Calculated properties

According to HSE06+D3, PtSe2 in R-3m, rhombohedral has a calculated min. direct gap of 1.473 eV.
According to HSE06, the (001) facet of ordered Mg0.5Zn0.5SiO3 in C2/c, monoclinic (7.4 Å thick film) has a calculated min. direct gap of 4.419 eV.
At the HSE06 level, the (100) surface of Ca3Ag2F8 in P2/m (13.3 Å film) (remark: doubtful: the cell may not be fully relaxed) shows a calculated min. direct gap of 3.901 eV.
At the HSE06 level, ordered In0.4Ga0.6As0.4Sb0.6 in Imm2, orthorhombic shows a calculated min. direct gap of 0.311 eV and a harmonic mean of the directional hole effective masses of 0.059 m0.
According to HSE06, Cu2CdSiS2Se2 in Fmm2 has a calculated min. direct gap of 1.885 eV.
According to r2SCAN, the (11-20) facet of Ti2Ru3Sb2 in R3m, rhombohedral (10.9 Å thick film) (remark: doubtful: the gap is so narrow that the bands may be crossed or inverted) has a calculated min. direct gap of 0.197 eV.
At the HSE06 level, the (010) facet of FeSbSe in P21/c, monoclinic (12.1 Å thick film) shows a calculated min. direct gap of 1.204 eV.
At the sX-LDA level, InHBr in C2/m, monoclinic shows a calculated min. direct gap of 2.254 eV.
According to LDA (VWN), a sheet of Tl2O in R-3m (1 layer) has a calculated min. direct gap of 0.895 eV.
At the HSE06 level, the (010) facet of InAuZrTe3 in P21/m, monoclinic (4.1 Å thick film) shows a calculated min. direct gap of 1.785 eV.
According to HSE06, the (11-20) facet of ordered Mg0.25Cd0.75S0.5Se0.5 in R3m, rhombohedral (4.2 Å thick film) has a calculated min. direct gap of 3.204 eV.
At the HSE06 level, the (100) facet of Cs2CaCl2I2 in I4/mmm, tetragonal (5.4 Å thick film) shows a calculated min. direct gap of 4.971 eV.
According to r2SCAN, the (110) facet of K2NaRhF6 in Fm-3m, cubic (5.9 Å thick film) has a calculated min. direct gap of 2.580 eV.
According to HISS, the (001) facet of K2NaNbSe4 in I-42m, tetragonal (10.9 Å thick film) has a calculated min. direct gap of 2.574 eV.
According to HISS, CsClF in I4/mmm, tetragonal has a calculated min. direct gap of 5.891 eV.
According to HSE06, the (001) facet of RbHgBr3 in C2/m, monoclinic (15.3 Å thick film) has a calculated min. direct gap of 3.587 eV.
At the HSE06 level, the (010) facet of ordered Mg0.5Zn0.5S0.75Te0.25 in Cm, monoclinic (8.0 Å thick film) shows a calculated min. direct gap of 3.550 eV.
According to HSE06+D3(BJ), an atomically thin sheet of GaAlSe3 in C2/m, monoclinic (1-layer) has a calculated min. direct gap of 2.740 eV and a harmonic mean of the directional hole effective masses of 2.423 m0.
At the MGGAC level, the (100) surface of CsNaHgTe2 in I-4m2 (7.1 Å film) shows a calculated min. direct gap of 0.991 eV.
At the PBEsol level, Cs2Al2P2S in C2/m shows a calculated min. direct gap of 1.981 eV.
At the HSEsol level, the (010) surface of Ge2Si5C in Cm (9.2 Å film) shows a calculated min. direct gap of 0.577 eV.
According to PBEsol, the (10-11) facet of Li4CaSb2 in R-3m, rhombohedral (7.9 Å thick film) has a calculated min. direct gap of 0.672 eV.
According to HSE06, the (11-20) facet of ordered In0.75Ga0.25As in P3m1, trigonal (4.2 Å thick film) has a calculated min. direct gap of 2.489 eV. In the lab, bulk In0.75Ga0.25As (alloy, F-43m) shows a band gap of 0.57 eV (12 K, band-to-band photoluminescence peak).
At the HSE06+D3(BJ) level, Hf2SnS5Se in Cm shows a calculated min. direct gap of 1.861 eV.
At the r2SCAN+SOC level, the (11-20) facet of LiBaInCl6 in P312, trigonal (9.9 Å thick film) shows a calculated min. direct gap of 3.785 eV.
According to r2SCAN+rVV10, the (11-20) facet of Ca2NH in R-3m, rhombohedral (14.1 Å thick film) has a calculated min. direct gap of 1.535 eV.
At the HSE06 level, the (110) facet of FrZnI3 in Cmc21, orthorhombic (14.5 Å thick film) shows a calculated min. direct gap of 4.226 eV.
At the HSE06 level, the (110) surface of MgCdSSe in P4/mmm (16.3 Å film) shows a calculated min. direct gap of 1.615 eV.
At the HISS+SOC level, the (100) facet of ordered InP0.2As0.4Sb0.4 in Imm2, orthorhombic (4.4 Å thick film) shows a calculated min. direct gap of 2.185 eV.
According to HSE06, AcBr2I in Cmcm, orthorhombic has a calculated min. direct gap of 3.917 eV and a harmonic mean of the directional hole effective masses of 0.816 m0.
According to HSE12s, the (100) facet of BaZrN2 in P4/nmm, tetragonal (4.1 Å thick film) has a calculated min. direct gap of 2.394 eV. Experiment gives bulk BaZrN2 (P4/nmm) a smallest direct gap of 1.99 eV (298 K, diffuse reflectance).
At the HSE06@PBE level, the (010) facet of BiSeI in Pnma, orthorhombic (6.3 Å thick film) shows a calculated min. direct gap of 2.191 eV. When BiSeI (Pnma) is measured, the smallest direct gap is 1.39 eV (film, room-temperature photoluminescence peak).